{"formula": "SrTe", "sg": "P6₃/mmc", "case": "under 1.5 GPa", "xc": "HSE06 hybrid DFT", "computed lowest direct bandgap [eV]": 2.814, "observed": "SrTe (Fm-3m) at ambient pressure: smallest direct gap 3.6 eV (optical spectroscopy)"}
{"formula": "B3 ZnO", "case": "uniaxial [001] strain of +1.2%", "xc": "PET-OMAD-S (machine-learned potential)", "elastic strain energy [meV per atom]": 0.305, "σ_uniaxial (tensile > 0) [GPa]": 0.709}
{"formula": "Ta₂PdRu₅Si₄", "sg": "I4/mmm", "xc": "GGA-PBEsol", "heat of formation [eV atom⁻¹]": -0.57}
{"formula": "Cs₂SeN₂", "sg": "R3̄m", "xc": "DD-r2SCANH", "computed lowest direct bandgap [eV]": 2.684}
{"formula": "ordered Sc₀.₄Al₀.₆N", "sg": "Imm2", "xc": "MACE-MPA-0 (machine-learned potential)", "remark": "without LO-TO splitting", "highest phonon wavenumber at q = 0 (without LO–TO splitting) [cm-1]": 718}
{"formula": "La₂TiNbGe₂", "sg": "P4̄m2", "case": "+2% biaxial strain parallel to (001), zero out-of-plane strain", "xc": "AM05", "near-Fermi-level density of states (DOS, window half-width ≈ 0.2 eV) [states/eV per atom]": 1.079, "elastic strain energy [meV per atom]": 9.208, "average in-plane normal stress (+ tensile, − compressive) [GPa]": 3.288}
{"formula": "ZnGa₄P₄S", "sg": "R3m", "case": "(112̄0) plane strained biaxially by +0.5%", "xc": "r2SCAN meta-GGA", "lowest optical phonon frequency at Γ (imaginary shown as negative) [cm-1]": 57.58, "mean high-frequency relative permittivity": 8.560, "n∞ (orientational average)": 2.926}
{"formula": "CaPtPb₂O₆", "sg": "Cmmm", "xc": "GGA-PBEsol", "remark": "without LO-TO splitting", "highest phonon wavenumber at q = 0 (without LO–TO splitting) [cm-1]": 598}